DFT results

DFT (r2SCAN) run on AuLa₂Si₂ (space group C2/m) finished: maximum local magnetic moment = 0.06 μB, magnetization = 0.00 T, absolute spin polarisation at the Fermi level = 0.00 %
r2SCAN+U+rVV10 run on Cu₉O₁₀ (space group P1̄) (remark: the magnetic order is undecided) finished: maximum local magnetic moment = 0.63 μB, magnetization = 0.00 T, absolute spin polarisation at the Fermi level = 0.00 %, magnetic energy difference ΔE = E_other − E_FM (lowest-energy other order) = -30 meV per magnetic atom
DFT (r2SCAN) run on Cr₈Al₇TlSb₈O₄₈ (space group Cmm2) (remark: the magnetic order is undecided) finished: maximum local magnetic moment = 1.75 μB, magnetization = 0.19 T, magnetic energy difference ΔE = E_other − E_FM (lowest-energy other order) = 0.0 meV per magnetic atom
DFT (r2SCAN) run on Ti₃TlS₆ (space group C2/m) (remark: the magnetic order is undecided) finished: maximum local magnetic moment = 0.35 μB, magnetization = 0.04 T, absolute spin polarisation at the Fermi level = 49 %, magnetic energy difference ΔE = E_other − E_FM (lowest-energy other order) = 0.0 meV per magnetic atom
DFT (r2SCAN) run on GdGa23B8N32 (space group P1) (remark: the magnetic order is undecided) finished: maximum local magnetic moment = 6.79 μB, magnetization = 0.12 T, magnetic energy difference ΔE = E_other − E_FM (lowest-energy other order) = 0.0 meV per magnetic atom
r2SCAN+rVV10 run on Ga₁₆Ni₇SeS₃₂ (space group C2/m) finished: maximum local magnetic moment = 1.41 μB, magnetization = 0.02 T, magnetic energy difference ΔE = E_other − E_FM (lowest-energy other order) = -20 meV per magnetic atom
DFT (r2SCAN) run on Ir₄Mn₅NaAs (space group P4/nmm) finished: maximum local magnetic moment = 3.53 μB, magnetization = 0.00 T, absolute spin polarisation at the Fermi level = 0.00 %, magnetic energy difference ΔE = E_other − E_FM (lowest-energy other order) = -249 meV per magnetic atom
DFT (r2SCAN) run on PaSc₂CsS₄ (space group P6̄m2) (remark: the magnetic order is undecided) finished: maximum local magnetic moment = 0.82 μB, magnetization = 0.00 T, absolute spin polarisation at the Fermi level = 0.00 %, magnetic energy difference ΔE = E_other − E_FM (lowest-energy other order) = -1 meV per magnetic atom
r2SCAN+U run on Ta₄Ni₃Mg₅O₁₈ (space group P3) (remark: the magnetic order is undecided) finished: maximum local magnetic moment = 1.71 μB, magnetization = 0.07 T, magnetic energy difference ΔE = E_other − E_FM (lowest-energy other order) = -1 meV per magnetic atom
DFT (r2SCAN) run on K3Sr5Ge4Ta4O24 (space group P-43m) (remark: the magnetic order is undecided) finished: maximum local magnetic moment = 0.10 μB, magnetization = 0.02 T, absolute spin polarisation at the Fermi level = 75 %
DFT (r2SCAN) run on AlMn₉ (space group P4/mmm) (remark: the magnetic order is undecided) finished: maximum local magnetic moment = 3.86 μB, magnetization = 0.29 T, absolute spin polarisation at the Fermi level = 16 %
DFT (r2SCAN) run on MnLuN (space group P4/nmm) finished: maximum local magnetic moment = 3.79 μB, magnetization = 0.00 T, absolute spin polarisation at the Fermi level = 37 %, magnetic energy difference ΔE = E_other − E_FM (lowest-energy other order) = -215 meV per magnetic atom
hybrid DFT (HSE06) run on rhombohedral FeLaO₃ finished: maximum local magnetic moment = 3.97 μB, magnetization = 0.00 T, magnetic energy difference ΔE = E_other − E_FM (lowest-energy other order) = -227 meV per magnetic atom; vs experimental value: FeLaO3 (Pnma): ordered moment = 4.6 μB (for Fe); FeLaO3 (orthoferrite (perovskite), Pnma): saturation magnetisation = 0.00829 T (298 K, weak net moment of canted antiferromagnet)
DFT (r2SCAN) run on KCa6O6(O2) (space group P-1) (remark: the magnetic order is undecided) finished: maximum local magnetic moment = 0.32 μB, magnetization = 0.05 T, magnetic energy difference ΔE = E_other − E_FM (lowest-energy other order) = 0.0 meV per magnetic atom
r2SCAN+U run on VCrO₄ (space group Imma) finished: maximum local magnetic moment = 2.37 μB, magnetization = 0.00 T, magnetic energy difference ΔE = E_other − E_FM (lowest-energy other order) = -4 meV per magnetic atom; vs experimental value: VCrO4 (Cmcm): ordered moment = 2.1 μB (powder, for Cr, 4.2 K, low-resolution neutron diffraction)
DFT (r2SCAN) run on GdCsF₄ (space group Pmma) (remark: the magnetic order is undecided) finished: maximum local magnetic moment = 6.84 μB, magnetization = 0.69 T, magnetic energy difference ΔE = E_other − E_FM (lowest-energy other order) = 0.0 meV per magnetic atom